Q: What does r²SCAN give for D024 Ni$_3$Ti?
A: The N(E) within ~0.4 eV of E$_F$ is 0.270 states/eV per atom.

Task: estimate the r²SCAN result for Co$_6$Zr$_2$B (space group Fm$\bar{3}$m, #225).
Answer: theoretical E$_g$ 0.00 eV

Q: What does PET-OMat-S (machine-learned potential) give for Ni$_2$Pd$_2$GeSi (space group P4mm, #99)?
A: The atomic volume is 13.3 Å³ per atom.

Q: What does PET-OMat-S (machine-learned potential) give for Cd$_2$BaK$_2$Se$_4$ (space group C2/m, #12)?
A: The atomic volume is 34.3 Å³ per atom.

Q: What does vdW-DF3-opt1 give for C6H11NO5 (space group P1) (at 2 GPa)?
A: The atomic volume is 7.3 Å³ per atom.
Experiment gives C6H11NO5 (P1) at ambient pressure a volume of 8.15 Å³/atom (150 K, diffraction).

Q: What does optB86b-vdW+U+SOC give for Zn$_3$NiY$_2$ (space group Pmm2, #25) (in the unit cell of La$_2$NiZn$_3$)?
A: The theoretical E$_g$ is 0.00 eV.

Q: What does optB88-vdW give for wolframite-type indium vanadate (under biaxial strain of +1% in the (100) plane)?
A: The m$_e$* is 2.30 mₑ.

Task: estimate the GGA-PBEsol result for PtCo$_2$FeN (space group P4/mmm, #123) (at 3 GPa).
Answer: volumetric change -1.122 %

Task: estimate the r²SCAN result for B19 RhMo (under biaxial strain of -1% in the (100) plane).
Answer: distance from Mo to its farthest first-shell neighbor 2.758 Å and strain perpendicular to the (100) plane 0.653 %

Q: What does r²SCAN give for Zn$_2$Nb$_3$ (space group I4/mmm, #139)?
A: The N(E) within ~0.2 eV of E$_F$ is 0.758 states/eV per atom.

Q: What does r²SCAN give for Al$_6$PSb$_5$ (space group Pmmm, #47)?
A: The theoretical E$_g$ is 0.00 eV.

Q: What does GGA-PBEsol give for TiCaGe$_2$O$_7$ (space group C2, #5) (under biaxial strain of -1% in the (001) plane)?
A: The energy relative to the unstrained structure is 1.556 meV/atom and the mean in-plane stress (negative in compression) is -1.760 GPa.

Task: estimate the HSE result for TiAl3-type Pd$_3$V (remark: doubtful: it includes the strain energy of another functional's geometry).
Answer: formation energy per atom -0.38 eV atom⁻¹

Task: estimate the r²SCAN result for Mo$_3$Re$_2$V$_2$ (space group C2/m, #12).
Answer: formation energy per atom -0.18 eV atom⁻¹

Q: What does HSE give for Bi$_2$FeY$_6$ (space group P$\bar{6}$2m, #189)?
A: The theoretical E$_g$ is 0.00 eV.

Task: estimate the GGA-PBEsol result for BiOF (space group R-3m) (at 3 GPa).
Answer: theoretical E$_g$ 2.83 eV
In the lab, BiOF (P4/nmm) shows an optical gap of 3.67 eV (from a Tauc plot for an indirect gap, at an unstated temperature, by diffuse reflectance, on a powder).

Task: estimate the optB88-vdW result for 1T-tin diselenide.
Answer: theoretical minimum direct energy gap 0.585 eV
When it is measured, the smallest direct gap is 1.62 eV (CdI2 type (C6), direct transition, optical absorption).

Task: estimate the MACE-MPA-0 (machine-learned potential) result for W$_2$Si$_3$C$_5$ (space group Imm2, #44) ([010] axis strained uniaxially by -3%).
Answer: energy relative to the unstrained structure 6.446 meV/atom and uniaxial normal stress (compression negative) -5.988 GPa

Task: estimate the BEEF-vdW result for Hf$_3$S$_5$Te (space group P3m1, #156) (under biaxial strain of +3.6% in the (0001) plane).
Answer: atomic volume 26.9 Å³ per atom

Task: estimate the HSE06+D3 result for Sb$_2$Se$_2$Te (space group R3m, #160) (shear strain of +3.6% between the [11$\bar{2}$0] and [0001] directions).
Answer: theoretical minimum direct energy gap 0.651 eV, energy relative to the unstrained structure 1.593 meV/atom and τ 0.544 GPa

Q: What does r2SCAN-L give for LaNiRuSn2 (space group P4/nmm)?
A: The theoretical E$_g$ is 0.00 eV.

Q: What does r²SCAN give for Mo$_2$InCsO$_8$ (space group P$\bar{3}$m1, #164) ([11$\bar{2}$0] axis strained uniaxially by -2.4%)?
A: The energy relative to the unstrained structure is 2.309 meV/atom and the uniaxial normal stress (compression negative) is -1.424 GPa.

Task: estimate the HSE result for HfSr$_2$H$_8$ (space group C2/m, #12).
Answer: theoretical E$_g$ 0.00 eV

Q: What does r²SCAN give for SrTa2O6 (space group P4/mmm) (+2% biaxial strain in the (001) plane) (remark: doubtful)?
A: The harmonic average of the effective mass of holes over crystal directions is 1.515 mₑ.